We ran r²SCAN+D3(BJ) on a nanosheet of antimony(III) bromide (SbBr$_3$) (R-3) (1 layer) and found that its calculated minimum direct energy gap is 3.452 eV. When a sheet of gamma-GaSe (R3m) (3 layers) is calculated with r²SCAN+rVV10, the calculated minimum direct energy gap is 1.670 eV. In experiments on GaSe (R3m), the band gap is 2.3 eV (film, doped, 3 layers, 77 K, Scanning tunnelling spectroscopy).